[G0W0@r2SCAN] ZnIn2SnP4 (I-42m): theoretical G₀W₀ gap = 1.53 eV
[G0W0@r2SCAN] Cs2PbO2 (P-1): theoretical G₀W₀ gap = 3.39 eV
[G0W0@r2SCAN] double perovskite Ba2InTaO6: theoretical G₀W₀ gap = 6.42 eV
[G0W0@r2SCAN] orthorhombic BiVO4: theoretical G₀W₀ gap = 3.94 eV
[G0W0@r2SCAN] HoCl2F (C2/c) (remark: 4f levels left out): theoretical G₀W₀ gap = 8.06 eV
[G0W0@r2SCAN] tetragonal LaVO4: theoretical G₀W₀ gap = 5.21 eV [expt.: LaVO4 (P21/c): optical gap = 3.4 eV (roughly, from a Tauc plot that assumes an indirect gap, at room temperature, by diffuse reflectance, on a polycrystal)]
[G0W0@r2SCAN] hexagonal perovskite Ba5Nb4O15: theoretical G₀W₀ gap = 4.51 eV [expt.: band gap = 3.91 eV (powder, diffuse reflectance onset)]
[G0W0@r2SCAN] BaZn(SeO3)2 (P21/c): theoretical G₀W₀ gap = 6.53 eV [expt.: BaZn(SeO3)2 (phase not stated): optical gap = 3.8 eV (monoclinic)]
[G0W0@r2SCAN] CdGa4P4S (R3m): theoretical G₀W₀ gap = 2.49 eV
[G0W0@r2SCAN] K2SnTe3 (Cmce): theoretical G₀W₀ gap = 1.95 eV
[G0W0@r2SCAN] LiGe3AsTe5 (R3m): theoretical G₀W₀ gap = 0.85 eV
[G0W0@r2SCAN] BaBe(PO4)F (Cc): theoretical G₀W₀ gap = 9.78 eV
[G0W0@r2SCAN] CaFe2O4-type CaGa2O4, atoms: as cut: theoretical G₀W₀ gap = 5.79 eV
[G0W0@r2SCAN] Li2Pb5Cl12 (C2/m): theoretical G₀W₀ gap = 4.99 eV
[G0W0@r2SCAN] Ba3(BO3)As (P63/mmc): theoretical G₀W₀ gap = 2.92 eV
[G0W0@r2SCAN] BaPbSi2O6 (Cmcm): theoretical G₀W₀ gap = 6.35 eV
[G0W0@r2SCAN] Tl2ZnGeTe4 (I-42m): theoretical G₀W₀ gap = 0.92 eV
[G0W0@r2SCAN] LuBi2O4Cl (P4/mmm): theoretical G₀W₀ gap = 3.02 eV
[G0W0@r2SCAN] orthorhombic BeSiN2 (Pna21), atoms: as cut: theoretical G₀W₀ gap = 7.41 eV
[G0W0@r2SCAN] Na2AgSb (Cmcm): theoretical G₀W₀ gap = 1.24 eV
[G0W0@r2SCAN] Zn3BeS4 (I-42m): theoretical G₀W₀ gap = 4.47 eV
[G0W0@r2SCAN] SnSO4 (Pnma): theoretical G₀W₀ gap = 6.56 eV
[G0W0@r2SCAN] Al8SiO14 (Pmc21): theoretical G₀W₀ gap = 6.85 eV
[G0W0@r2SCAN] BiInSe (Pnma): theoretical G₀W₀ gap = 1.11 eV
[G0W0@r2SCAN] BaTa2O6 (P-31m): theoretical G₀W₀ gap = 6.65 eV [expt.: BaTa2O6 (orthorhombic): band gap = 4.1 eV]
[G0W0@r2SCAN] layered perovskite Ca3Ti2O7: theoretical G₀W₀ gap = 4.46 eV [expt.: band gap = 3.94 eV (single crystal, 300 K, optical absorption)]
[G0W0@r2SCAN] Ag2HgSiSe2S2 (C2): theoretical G₀W₀ gap = 1.49 eV
[G0W0@r2SCAN] AgGa3P2Te2 (P-4m2): theoretical G₀W₀ gap = 1.16 eV
[G0W0@r2SCAN] Na2Mo3Te3O16 (C2), atoms: as cut, against: water: theoretical G₀W₀ gap = 4.23 eV [expt.: band gap = 2.95 eV]
[G0W0@r2SCAN] pseudowollastonite-type SrSiO3: theoretical G₀W₀ gap = 7.88 eV
[G0W0@r2SCAN] Sr3Al2O6 (P21/c): theoretical G₀W₀ gap = 5.42 eV [expt.: Sr3Al2O6 (Pa-3): band gap = 6.3 eV]
[G0W0@r2SCAN] Nd2GeO5 (P21/c) (remark: 4f levels left out): theoretical G₀W₀ gap = 6.40 eV